First-principles data

BaMn2Ge2O7 in Cmcm | PBE+U | V/N: 16.6 Å3/atom
thortveitite-type In2Ge2O7 in C2/m, no. 12, uniaxially strained by -1.6% along [100] | PBE | V/N: 13.4 Å3/atom; vs observed: unstrained In2Ge2O7 (C2/m): volume 12.73 Å³/atom (300 K, diffraction)
ordered Hf0.25Ti0.75Si0.5Ge0.5 in Pm, no. 6, uniaxially strained by -3.6% along [100] | PET-OMAD-S (machine-learned potential) | V/N: 15.4 Å3/atom
ordered V5Sn1.5Si1.5 in P-62m, no. 189, -3.6% equibiaxial strain in (10-10) | PET-OMAD-S (machine-learned potential) | V/N: 14.2 Å3/atom
Mg3Y2As4 in P-43m, no. 215, +1.5% equibiaxial strain in (001) | PBE | V/N: 29.9 Å3/atom
CoNi3Si4 in R3, no. 146 | PET-OMat-S (machine-learned potential) | V/N: 11.2 Å3/atom
wüstite (FeO), -1% equibiaxial strain in (001) | LDA | V/N: 9.1 Å3/atom; vs observed: unstrained FeO (Fm-3m): volume 10.12 Å³/atom (298 K, diffraction)
MgTiO3 in R3m, no. 160 | PBEsol+U | V/N: 11.7 Å3/atom; vs observed: MgTiO3 (R-3): volume 10.25 Å³/atom (diffraction)
InGaAl2N4 in Pm | PBE | V/N: 12.1 Å3/atom
Zn2ScAl3O8 in R-3m, -0.8% biaxial strain in the (0001) plane | WC | V/N: 10.0 Å3/atom
AgInSn in Cm, no. 8, +1% equibiaxial strain in (010) | PET-MAD-S 1.6 (machine-learned potential) (remark: doubtful) | V/N: 23.0 Å3/atom
Sc7BN8 in Cmmm, no. 65 | PET-OMAD-S (machine-learned potential) | V/N: 10.6 Å3/atom
zinc-blende InP | PET-OMat-S (machine-learned potential) | V/N: 26.5 Å3/atom; vs observed: volume 25.27 Å³/atom (diffraction)
spinel MgRh2O4 in Fd-3m, no. 227 | MACE-MPA-0 (machine-learned potential) | V/N: 11.6 Å3/atom; vs observed: volume 11.08 Å³/atom (diffraction)
AlBP2 in Pmma, no. 51 | rev-vdW-DF2 | V/N: 19.3 Å3/atom
Mo in Im-3m, no. 229, pressurized to 4.5 GPa | MS2 | V/N: 15.2 Å3/atom; vs observed: Mo (Im-3m) at ambient pressure: volume 15.58 Å³/atom (diffraction)